Simulation summary

Formula	Symmetry	System	Method	Result	measured
layered perovskite RbLaNb2O7	Imma, no. 74	-	a fit to the RPA's screening (on r2SCAN's bands)	inverse range of the screening 1.36 Å⁻¹	-
monoclinic zirconium niobium oxide (ZrNbO4)	C2/m, no. 12	-	HSE06, on the structure from r2SCANh, of the electrons alone, at long wavelengths	refractive index in HSE06 2.270; birefringence in HSE06 0.418	-
tetragonal neodymium nickel silicide (NdNi2Si2)	I4/mmm, no. 139	-	r2SCAN+rVV10	density 6.82 g/cm³; energy above competing phases -52 meV/atom; states at Fermi level 0.61 per eV per atom	-
tetragonal lithium chromium titanium oxide (LiCrTiO4)	P4322, no. 95	-	r2SCAN+U	energy of formation -2.8 eV/atom	-
tetragonal ordered Mg0.25Zn0.75Te	I-42m, no. 121	-	hybrid DFT (HSE06)	calculated least direct gap 2.35 eV; calculated band gap with spin-orbit coupling 2.05 eV; density 5.03 g/cm³; energy above competing phases 11 meV/atom	Mg0.25Zn0.75Te (alloy, F-43m): band gap = 2.4 eV (UV-vis-NIR transmittance)
monoclinic intermetallic Sc5Ru	C2/m, no. 12	-	DFT (r2SCAN)	energy of formation -0.2 eV/atom	-
TaGa2	I41/amd	-	DFT (r2SCAN)	density 11.11 g/cm³; energy above competing phases 83 meV/atom; cohesive energy 4.72 eV/atom; states at Fermi level 0.25 per eV per atom	-
tetragonal intermetallic Li2In5 (310) surface	P4/mbm, no. 127	-	DFT (r2SCAN)	surface energy 0.5 J/m2	-
Ta3Ir5	Cmmm	-	r2SCAN+rVV10	volume 15 Å³/atom	-
Magnéli phase V8O15	-	-	r2SCAN, Reuss's bound at 300 K	Reuss bulk modulus at 300 K by r2SCAN 199.2 GPa	-
CuPN2	I-42d	-	r2SCANh	static permittivity 10	-
ScSbTe3	Pnma	-	HSE06+D3	calculated least direct gap 1.13 eV; calculated band gap with spin-orbit coupling 0.89 eV; density 6.08 g/cm³	-
SrMnO2Br	Cmcm	-	r2SCAN+U	energy of formation -2.5 eV/atom	-
tetragonal TiOF	P4/mmm, no. 123	-	DFT (r2SCAN)	energy of formation -3.4 eV/atom	-
InAlSb2	P-4m2	temperature: 300	Boltzmann equation in PET-MAD, on a structure that the potential relaxed and DFT didn't	mean lattice thermal conductivity at 300 K by the Boltzmann equation in a learned potential 13.75 W/(m K); lattice thermal conductivity in its best direction at 300 K by the Boltzmann equation in a learned potential 14.40 W/(m K); lattice thermal conductivity in its worst direction at 300 K by the Boltzmann equation in a learned potential 12.44 W/(m K); ratio of the best direction's lattice thermal conductivity to the worst's at 300 K by the Boltzmann equation in a learned potential 1.16; mean lattice thermal conductivity with one isotope of each element at 300 K by the Boltzmann equation in a learned potential 13.83 W/(m K); mean width of the phonons, as a share of their frequency, at 300 K by the Boltzmann equation in a learned potential 0.70 %	-
monoclinic In2TeSe4	C2/m, no. 12	temperature: 300, bands: hse06, carriers: electrons, doping: 19	AMSET without the carriers' screening of phonons (r2SCAN's bands fitted to HSE06's, with spin-orbit coupling)	Seebeck coefficient with 10¹⁹ electrons per cm³ at 300 K by AMSET -189 μV/K; peak power factor with electrons at 300 K by AMSET 3.5 μW/(cm K²); peak power factor with electrons at 300 K by AMSET along the best axis 7.6 μW/(cm K²); ratio of the best axis's peak power factor with electrons at 300 K by AMSET to the worst axis's at that doping 6.3; peak figure of merit with electrons at 300 K for an assumed lattice 0.09	-
monoclinic SbAs3Te6	P21/m, no. 11	-	r2SCAN+D4	shear modulus 9 GPa; Young's modulus 23 GPa	-
chalcopyrite-type ZnGeP2	-	-	DFT (r2SCAN)	volume 20 Å³/atom	volume = 20.05 Å³/atom (diffraction)
monoclinic cesium copper sulfide (CsCuS3)	C2/c, no. 15	-	Boltzmann equation in r2SCAN+rVV10	mean width of the phonons, as a share of their frequency, in r2SCAN with dispersion forces at 300 K 8.2 %	-
orthorhombic intermetallic Ca3AgSn3	Imm2, no. 44	-	DFT (r2SCAN)	energy of formation -0.6 eV/atom	-
hexagonal intermetallic MoRu3	P-6m2, no. 187	-	r2SCAN, at 300 K with vibrations	volume at 300 K with vibrations by r2SCAN 14.12 Å³ per atom	-
Ba2In2O5	Ima2	-	Boltzmann equation in r2SCAN	share of the lattice thermal conductivity that is tunnelling between modes at 300 K by the Boltzmann equation in r2SCAN 13.32 %; ratio of the lattice thermal conductivity in r2SCAN at 300 K in the best direction to that in the worst 1.12; lattice thermal conductivity in r2SCAN at 300 K in the worst direction 2.64 W/(m K); mean width of the phonons, as a share of their frequency, in r2SCAN at 300 K 3.3 %; mean lattice thermal conductivity at 300 K by the Boltzmann equation in r2SCAN 2.78 W/(m K)	-
La3GdO	Pm-3m	-	DFT (r2SCAN)	density 6.94 g/cm³; cohesive energy 4.96 eV/atom; states at Fermi level 0.79 per eV per atom	-
tetragonal silver zinc gallium sulfide (AgZnGaS3)	I-42d, no. 122	temperature: 300	Boltzmann equation in r2SCAN	mean lattice thermal conductivity at 300 K by the Boltzmann equation in r2SCAN 2.10 W/(m K); lattice thermal conductivity in r2SCAN at 300 K in the worst direction 2.06 W/(m K); ratio of the lattice thermal conductivity in r2SCAN at 300 K in the best direction to that in the worst 1.03; mean width of the phonons, as a share of their frequency, in r2SCAN at 300 K 2.1 %; share of the lattice thermal conductivity that is tunnelling between modes at 300 K by the Boltzmann equation in r2SCAN 9.73 %	-